DFT results

When Al₂CoNi (space group Fm3̄m) is calculated with DFT-HSE06, the E_form is -0.7 eV atom⁻¹. When As₂In₃Sb (space group Immm) (+2% biaxial strain in the (001) plane) is calculated with DFT-r2SCAN, the a is 4.113 Å, the length of lattice vector b is 5.968 Å, the lattice parameter c is 12.35 Å, the volumetric mass density is 6.752 g/cm^3, the average distance from each atom to its closest neighbor is 2.838 Å and the shortest As–neighbor distance in the first coordination shell is 2.787 Å. When HfN₂Zn (space group I4₁/amd) is calculated with RS-DDH, the computed smallest valence-to-conduction band gap at the same k-point is 2.591 eV and the optical transition energy (median) is 6.243 eV. We ran PBEsol+DMFT on AuInNi₂Sn₄ (space group P3̄m1) and found that its largest long-lived d-shell local moment in the paramagnetic state is 0.034 Bohr magnetons, its maximum equal-time d-shell moment is 0.945 Bohr magnetons and its effective mass enhancement is 1.093. We ran DFT-r2SCAN on CuRu₃Zn₄ (space group Cmcm) and found that its V/N is 13 A^3/atom. We ran SevenNet-0 (machine-learned potential) on rutile-type manganous fluoride and found that its softest optical mode frequency at q = 0 (negative if unstable) is 71.95 cm⁻¹. We ran DFT-HSE06 on Ga₃Ge₂O₁₄Sr₃Ta (space group P321) (+3% biaxial strain in the (0001) plane, other dimensions held) and found that its computed smallest valence-to-conduction band gap at the same k-point is 5.149 eV and its ⟨σ∥⟩ (tension positive) is 5.656 GPa. Measurements on C14H16Cl2N2O6 (P-1) find a = 4.966, b = 7.477, c = 11.845 Å (single crystal, 180 K, single-crystal X-ray diffraction, on the paper's own axes). We ran r2SCAN+D3(BJ) on C14H16Cl2N2O6 (space group P-1) (-2.4% biaxial strain in the (100) plane) and found that its a is 5.062 Å, its length of lattice vector b is 7.008 Å, its lattice parameter c is 11.50 Å, its volumetric mass density is 1.721 g/cm^3, its average distance from each atom to its closest neighbor is 1.162 Å and its shortest C–neighbor distance in the first coordination shell is 1.085 Å. When InPPd₂Zr₂ (space group I4̄2d) is calculated with DFT-PBEsol, the elastic modulus C33 is 190.0 GPa, the elastic modulus C44 is 60.18 GPa, the ν (Hill average) is 0.330, the polycrystalline longitudinal elastic wave velocity vl is 5.184 km/s, the speed of sound (shear waves, polycrystal) is 2.610 km/s and the θD^el is 324.6 K. We ran DFT-PBEsol on CeCoSb₂ (space group P4/nmm) and found that its magnetic moment per atom is 0.2 μB per atom. When NbSiSe (space group P4/nmm) (-0.8% biaxial strain in the (001) plane) is calculated with rev-vdW-DF2, the V/N is 18 A^3/atom. When MnNa₂S₄Sn (space group I4̄) (on the lattice of Na2MnSnSe4) is calculated with DFT-PBEsol, the magnetic moment per atom is 0.0 μB per atom.